Computed values

## CoMn$_2$Si$_3$ (Cmmm, no. 65), +4.5% [100] uniaxial strain
DFT (r2SCAN) results
maximum distance from Co to its first-shell neighbors: 2.578 Å
mean transverse normal strain: -1.044 %

## V$_2$Zn$_3$O$_8$ (R-3m, no. 166), -1% biaxial strain parallel to (0001)
hybrid DFT (HSE06) results
calculated lowest direct band-gap energy E$_{dir}$: 4.615 eV
total energy per atom referenced to zero strain: 1.494 meV per atom
mean in-plane normal stress in the tension-positive convention: -2.168 GPa
experiment: unstrained V2Zn3O8 (Cmce): band gap 2.96 eV (powder, UV-vis absorption edge with integrating sphere)

## RuMoNb$_2$ (P4/mmm, no. 123), at the lattice parameters of Nb$_2$MoCo
TPSS results
density of states within about 0.2 eV of the Fermi energy: 0.469 states/eV per atom

## Pd$_2$Ru$_3$Ta$_3$ (Pmmm, no. 47), -1.5% biaxial strain parallel to (100)
TPSS results
density of states within about 0.2 eV of the Fermi energy: 0.734 states/eV per atom